First-principles data

| formula | symmetry | system | functional | remark | result | observed |
|---|---|---|---|---|---|---|
| ScNbS4 | P2/c | - | SevenNet-l3i5 (machine-learned potential) | - | average volume per atom 21 Å^3/atom | - |
| cubic Hf₃Sb | Pm-3n | on the lattice of Ti3Sb | AM05 | - | density of states N(E) averaged over approximately E_F ± 0.2 eV 1.004 states/eV per atom | - |
| orthorhombic TiCrSn₂O₈ | Immm | - | PBEsol | without LO-TO splitting | top zone-centre optical mode 770 cm-1 | - |
| Pt5In | P-62m | +0.8% biaxial strain in the (0001) plane | PET-OMat-S (machine-learned potential) | - | lowest Γ-point phonon frequency excluding acoustic modes (imaginary reported as negative) 63.23 cm-1 | - |
| monoclinic Sn₂TiTe₆ | C2/m | - | rVV10 | - | density 6.100 g/cm³; nearest-neighbor distance averaged over all atoms 2.904 angstrom; a-axis lattice constant 14.73 angstrom; b-axis length 4.079 angstrom; unit-cell parameter c 9.584 angstrom; ∠(a, c) of the conventional cell 96.69 ° | - |
| NiPdSn | I4/mmm | - | PBEsol | - | heat of formation -0.3 eV atom⁻¹ | - |
| α-PbO2-type MgH₂ | - | started as Pca21 | LDA | - | average volume per atom 10 Å^3/atom | MgH2 (P42/mnm): volume = 10.27 Å³/atom (diffraction) |
| V2Te | P4/nmm | on the lattice of Ta2Te | HSE06+D3(BJ) | doubtful: a control may not isolate what it is meant to, or may not be quite as described; without LO-TO splitting | top zone-centre optical mode 345 cm-1 | - |
| tetragonal TaVGe | P4/nmm | - | BEEF-vdW | - | average volume per atom 15 Å^3/atom | - |
| Sr2IrZn | R3m | - | MACE-MPA-0 (machine-learned potential) | - | Hill-averaged shear modulus G_H 12.34 GPa; E_VRH 31.85 GPa; elastic stiffness constant C11 72.28 GPa; elastic stiffness constant C12 34.37 GPa; elastic stiffness constant C13 7.08 GPa; elastic stiffness constant C33 26.71 GPa | - |
| orthorhombic Ca₄Au₄Bi₃As | Imm2 | - | r2SCAN | - | heat of formation -0.8 eV atom⁻¹ | - |
| monoclinic Zr₃Au₆Fe₂Co | C2/m | - | PET-OMat-S (machine-learned potential) | - | K_0 115 GPa | - |
| tetragonal WRu₂Ni | P4/mmm | - | PBEsol | - | average volume per atom 13 Å^3/atom | - |
| SrMg2Rh | R3m | - | SevenNet-l3i5 (machine-learned potential) | - | heat of formation -0.3 eV atom⁻¹ | - |
| cubic TaPtTl | F-43m | - | PET-OMat-S (machine-learned potential) | without LO-TO splitting | top zone-centre optical mode 164 cm-1 | - |
| triclinic Zn₆S₂TeSe₃ | P1 | +1.5% uniaxial strain along [001] | MACE-MPA-0 (machine-learned potential) | - | average volume per atom 24 Å^3/atom | - |
| tetragonal CsGaF₄ | P4/mmm | - | r2SCAN+D4 | - | average volume per atom 16 Å^3/atom | - |
| orthorhombic ordered Ni₂Si₀.₅Ge₀.₅ | Imma | - | MACE-MPA-0 (machine-learned potential) | without LO-TO splitting | top zone-centre optical mode 399 cm-1 | - |
| triclinic Cu₂ZnGeTe₂Se₂ | P1 | - | PET-MAD-S 1.6 (machine-learned potential) | - | lowest Γ-point phonon frequency excluding acoustic modes (imaginary reported as negative) 56.89 cm-1 | - |
| rhombohedral GdGa₃O₆ | R3 | +2.4% uniaxial strain along [0001] | PBEsol | - | average lateral strain -0.498 % | - |
| rhombohedral NiMoO₃ | R-3 | +2% biaxial strain in the (0001) plane | LDA (VWN) | - | total magnetic moment per atom 0.2 Bohr magnetons per atom | - |
| rhombohedral ordered Si₀.₁₂₅Ge₀.₈₇₅ | R3 | - | Tersoff (force field) | - | maximum phonon frequency at Γ (simulation cell) 415.0 cm-1; enthalpy of mixing ΔH_mix with respect to pure Ia-3 silicon and Ia-3 germanium 3.709 meV/atom | - |
| monoclinic In₃GaP₂Sb₂ | C2/m | - | r2SCAN-L | - | average volume per atom 24 Å^3/atom | - |
| Ga5PAs2Sb2 | Imm2 | - | PBEsol | - | shear sound speed (polycrystalline) 2.715 km s⁻¹; θ_D from elastic constants 309.7 K | - |
| trigonal Hg₄SSeTe₂ | P3m1 | - | PBEsol | - | average volume per atom 31 Å^3/atom | - |
| monoclinic InAlSSe | Pm | - | r2SCAN+D3(BJ) | - | heat of formation -0.8 eV atom⁻¹ | - |
| orthorhombic InS | Pnnm | +1% biaxial strain in the (100) plane | r2SCAN | - | lowest Γ-point phonon frequency excluding acoustic modes (imaginary reported as negative) 42.77 cm-1; mean electronic dielectric constant ε_∞ 7.997; orientationally averaged refractive index in the long-wavelength limit 2.828 | - |
| monoclinic C₂CuN₂S₂ | P2₁/c | - | r2SCAN+D3(BJ) | - | density 2.446 g/cm³; nearest-neighbor distance averaged over all atoms 1.398 angstrom; a-axis lattice constant 5.361 angstrom; b-axis length 3.822 angstrom; unit-cell parameter c 11.92 angstrom; ∠(a, c) of the conventional cell 92.72 ° | C2CuN2S2 (P-1): density = 2.356 g/cm³ |
| Cd2HgZnSe4 | Pmm2 | - | r2SCAN | - | electron band mass 0.07 m_e | - |
| tetragonal GaAsSe₄ | P-42c | - | PET-OMat-S+D3(BJ) (machine-learned potential) | - | elastic stiffness constant C44 7.87 GPa; Voigt-Reuss-Hill Poisson ratio ν_VRH 0.342 | - |
| trigonal TiTa₂V₃N₆ | P3m1 | - | r2SCAN | - | computed band gap 0.0 eV | - |
| trigonal Zn₃Zr₂TiN₆ | P31m | - | r2SCAN | - | computed band gap 2.0 eV | - |